crystal, space group, case, theory, remark, result, expt.
tetragonal WGe2, I4/mmm, (001) facet, r2SCAN, -, work function φ 4.6 eV, -
monoclinic Sr3Al2P4, C2/c, -, r2SCAN, -, magnetization M 0.0 Bohr magnetons per atom, -
tetragonal Cu16ZnGa6SnB8S32, P-4, -, r2SCANh, -, magnetization M 0.0 Bohr magnetons per atom, -
rhombohedral HgCdTi2O6, R3, -, HSE06, -, calculated band gap 3.6 eV, -
monoclinic TlGa2(BO3)3, C2/c, -, r2SCAN+rVV10, -, "energy of the next band above the CBM at the same k-point, relative to the CBM 0.87 eV; minimum splitting between the top two valence bands near the VBM 0.00 eV; lowest hole effective mass in any crystal direction 1.96 m0; largest principal effective mass of holes 13.37 m0; depth of the highest opposite-spin valence state below the valence band maximum 0.00 eV; vertical energy spacing from the valence band edge to the next band below 0.06 eV", -
orthorhombic NaPdSn, Pnma, (101) facet, r2SCAN, "on (101), C next to Na and Pd, O to Na and Sn", r2SCAN CO2(g) dissociative chemisorption barrier 0.72 eV; energy barrier for CO2 dissociation from the molecularly adsorbed state (r²SCAN) 1.73 eV; r2SCAN transition-state energy for CO2 dissociation 0.72 eV, -
triclinic La2LuAlSi2O10, P-1, -, a calculation of Ce³⁺'s light (r2SCAN+U ΔSCF and a learned potential's force constants), in a strongly distorted host, width of each of the two Ce³⁺ emission bands at 300 K 203 meV, -
orthorhombic TlAlCl6, P21212, -, r2SCAN+rVV10, -, magnetization M 0.0 Bohr magnetons per atom, -
monoclinic Y2CoMnO6, P21/c, -, HSE06, -, "maximum magnetic moment on an individual atom 3.26 Bohr magnetons; saturation magnetisation μ_0M_s 0.00 T; lowest energy among non-FM spin configurations, referenced to FM -2 meV per magnetic atom", -
CdZn2S3, Cmc21, (110) surface, r2SCAN, -, E_surf 0.5 J/m2, -
tetragonal KIr2ZnGe2, P4/nmm, -, r2SCAN+rVV10, -, formation energy per atom -0.3 eV per atom, -
monoclinic BaAl2C2, P21/m, (10-2) facet, r2SCAN, -, E_surf 1.1 J/m2, -
orthorhombic CsRbC2O4, Pmc21, -, r2SCAN+rVV10, -, calculated density 3.77 g/cm3; E_hull (compound itself excluded from the hull) 36 meV per atom; E_coh 5.25 eV per atom, -
tetragonal RbAu3Ga4, P4/mmm, -, r2SCAN+rVV10, -, calculated density 9.24 g/cm3; E_coh 3.28 eV per atom; electronic density of states at the Fermi level N(E_F) 0.337 per eV per atom, -
monoclinic Ba4InN2, C2/m, -, r2SCAN+rVV10, -, "maximum magnetic moment on an individual atom 0.34 Bohr magnetons; saturation magnetisation μ_0M_s 0.00 T; Fermi-level spin polarization magnitude 0.00 %; lowest energy among non-FM spin configurations, referenced to FM -72 meV per magnetic atom", -
tetragonal La3Ru2Zn2P, I4/mmm, -, PBEsol, -, atomic volume 22 A^3/atom, -
AlSiS3, R-3, -, "the RPA on parting layers (on PBEsol's orbitals, with optB86b-vdW's spacing and relaxation)", -, RPA interlayer binding energy 15.7 meV Å⁻², -
monoclinic WMoO6, P21, "neutral O-site vacancy, O-rich", r2SCAN, -, defect formation enthalpy ΔH_f 2.8 eV, -
rhombohedral Ba5Bi2Te2, R3, -, HSE06, -, calculated band gap including spin-orbit coupling 1.09 eV, -
cubic CoScTe, F-43m, -, rev-vdW-DF2, -, calculated density 7.04 g/cm3; E_hull (compound itself excluded from the hull) 26 meV per atom, -
orthorhombic NaMoO3, Pnma, (021) facet, r2SCAN, perhaps lowered by a distortion, E_surf 1.2 J/m2, -
NP-LaPtSn, -, -, r2SCAN, -, atomic volume 24 A^3/atom, volume 23.63 Å³/atom (diffraction)
orthorhombic Be2PoTe, Pna21, As at the Te position, a hydrogen-like model (on r2SCAN's band mass), a hydrogen-like estimate, "acceptor energy level E_A measured from the top of the valence band 0.09 eV; min(E_T − E_V, E_C − E_T) for the deepest defect level 0.09 eV", -
tetragonal La4Rh2Au, I-42d, -, r2SCAN+rVV10, -, calculated density 8.53 g/cm3; E_hull (compound itself excluded from the hull) 10 meV per atom; E_coh 5.34 eV per atom; electronic density of states at the Fermi level N(E_F) 0.93 per eV per atom, -
ScHf3N4Te2, P-3m1, -, r2SCAN, -, atomic volume 17 A^3/atom, -
trigonal ZnTa2O6, P321, (10-10) facet, r2SCAN, -, E_surf 1.2 J/m2, -
tetragonal Zr2SiO6, I41/a, -, r2SCAN, -, calculated density 5.42 g/cm3; E_hull (compound itself excluded from the hull) 83 meV per atom; E_coh 7.12 eV per atom, -
hexagonal NaNbTe2, P-6m2, elements: metals, r2SCAN+rVV10, -, lowest energy change on exchanging the positions of two dissimilar atoms 4.24 eV, -
GaN, -, -, r2SCAN, -, bulk modulus 197 GPa, "bulk modulus 210 GPa (wurtzite, 300 K, adiabatic, from the measured elastic constants)"
orthorhombic Rb6Cu3MnTa2Se4S8, Fddd, -, r2SCAN, the magnetic order is undecided, maximum magnetic moment on an individual atom 4.08 Bohr magnetons; saturation magnetisation μ_0M_s 0.00 T; Fermi-level spin polarization magnitude 0.00 %, -
Ti6Ru6OsAl, R-3m, (10-10) surface, r2SCAN, -, work function φ 3.9 eV, -
tetragonal LiCuZn4In2Te8, P-42m, -, HSE06, -, calculated band gap 1.8 eV, -